* InAgCs2Cl6 double perovskite, (001)-plane biaxial strain: +1.5%: PET-OMAD-S (machine-learned potential) volume 28 Å³/atom; vs expt.: unstrained InAgCs2Cl6 (Fm-3m): volume = 28.68 Å³/atom (213 K, diffraction)
* tetragonal AlScLa2O6 [P4/mmm, no. 123]: GGA-PBEsol mean electronic relative permittivity 5.259
* rhombohedral Fe4NiCdO8 [R3m, no. 160]: PBE+U energy of formation -1.6 eV/atom
* W3MoS2Se6 [P3m1], -0.8% biaxial strain in the (0001) plane: GFN1-xTB (tight binding) hole mass (harmonic mean over directions) 1.053 m_e, energy relative to the unstrained cell 1.474 meV/atom, mean in-plane stress, positive in tension -1.623 GPa
* monoclinic NiPtRu2 [P2/m, no. 10], under an applied pressure of 6 GPa: GGA-PBE calculated band gap 0.0 eV
* trigonal Ge2SeTe [P3m1, no. 156]: GGA-PBEsol energy of formation -0.2 eV/atom
* HfTi3O8 [C222], +2.25% uniaxial strain along [100], other dimensions held: GFN1-xTB (tight binding) energy relative to the unstrained cell 3.811 meV/atom, uniaxial stress, positive in tension 4.956 GPa
* trigonal VNb2N3 [P-3m1, no. 164], under an applied pressure of 3 GPa: r²SCAN density of states within about 0.2 eV of the Fermi level 0.577 states/eV per atom
* TaNbC2 [P-6m2], +0.8% biaxial strain in the (0001) plane: DFT-LDA strain normal to the (0001) plane -0.245 %
* rhombohedral CuSbSe2 [R3m, no. 160]: MACE-MPA-0 (machine-learned potential) energy of formation -0.1 eV/atom; vs expt.: CuSbSe2 (Pnma): formation enthalpy = -98.49 kJ/mol (powder, 298 K, EMF)
* trigonal SnEuNP [P3m1, no. 156]: GGA-PBE (remark: doubtful) spin polarisation near the Fermi level 71.30 %
* rhombohedral AlGaZnO4 [R3m, no. 160], shear strain of +3.38% between the [11-20] and [1-100] directions: GGA-PBEsol (remark: doubtful) hole mass (harmonic mean over directions) 1.241 m_e
* cubic PbAsO3 [Fm-3m, no. 225], under an applied pressure of 4 GPa: HSE06@PBE calculated band gap 1.2 eV
* monoclinic In6Se7 [P21/m, no. 11], uniaxially strained by +1% along [100]: PET-OMAD-S (machine-learned potential) volume 25 Å³/atom; vs expt.: unstrained In6Se7 (P21): volume = 25.55 Å³/atom (diffraction)
* orthorhombic ReTa [Cmmm, no. 65]: DFT-LDA density of states within about 0.2 eV of the Fermi level 0.520 states/eV per atom, mean Fermi velocity 7.148 10⁵ m/s
* rhombohedral Co3Ge2Se2 [R-3m, no. 166]: PET-OMat-S (machine-learned potential) energy of formation -0.1 eV/atom
* monoclinic WTiZnO6 [Cm, no. 8], uniaxial ε_[100] = +2%, ε_⊥ = 0: GGA-PBE (remark: doubtful) mean electron mass 1.57 m_e
* rhombohedral WSiC2 [R3m, no. 160]: GGA-PBEsol density 8.490 g/cm³, mean distance to the nearest neighbour 1.927 Å, lattice constant a 3.089 Å, lattice constant c 16.76 Å, mean distance from the W site to its 4 nearest neighbours 2.049 Å
* tetragonal Al2LuLaO6 [I-42m, no. 121]: SCAN calculated smallest direct gap 4.360 eV
* monoclinic Pb3P2O8 [C2, no. 5]: PET-OMat-S (machine-learned potential) volume 15 Å³/atom; vs expt.: Pb3P2O8 (C2/c): volume = 15.05 Å³/atom (diffraction)
* α-Al2O3: WC (remark: doubtful: it includes the strain energy of another functional's geometry) energy relative to the C2/m structure -34.29 meV/atom
* orthorhombic Ca2OBr2 [Cmmm, no. 65]: SevenNet-0 (machine-learned potential) energy of formation -2.3 eV/atom
* rhombohedral CrTiS3 [R3c, no. 161]: GGA-PBE energy of formation -1.0 eV/atom
* alpha-quartz SiO2 [P3221]: GGA-PBE (remark: without LO-TO splitting) top optical phonon 1137 cm-1; vs expt.: highest zone-centre phonon = 1157 cm⁻¹ (1.5 K, infrared reflectivity fit)
* SrCaScGeO6 [F-43m]: GGA-PBEsol density of states within about 0.2 eV of the Fermi level 0.464 states/eV per atom
* orthorhombic Hg2SSe [Pmc21, no. 26]: PET-OMat-S (machine-learned potential) volume 29 Å³/atom
* rhombohedral Nb3Ta2P5 [R-3m, no. 166]: PET-OMAD-S (machine-learned potential) bulk modulus 175 GPa
* monoclinic Zn4TeSSe2 [Pm, no. 6]: HSE06@PBE calculated smallest direct gap 1.629 eV
* LaZrNO2 [I212121]: HSE calculated band gap 3.3 eV; vs expt.: LaZrNO2 (Pnma): band gap = 2.8 eV
* hexagonal GaInY2S6 [P-6m2, no. 187]: GGA-PBEsol volume 23 Å³/atom
* trigonal NbMnP2 [P-3m1, no. 164]: PET-OMat-S (machine-learned potential) volume 15 Å³/atom
* orthorhombic Sn3Si5 [Pmm2, no. 25]: GGA-PBE volume 26 Å³/atom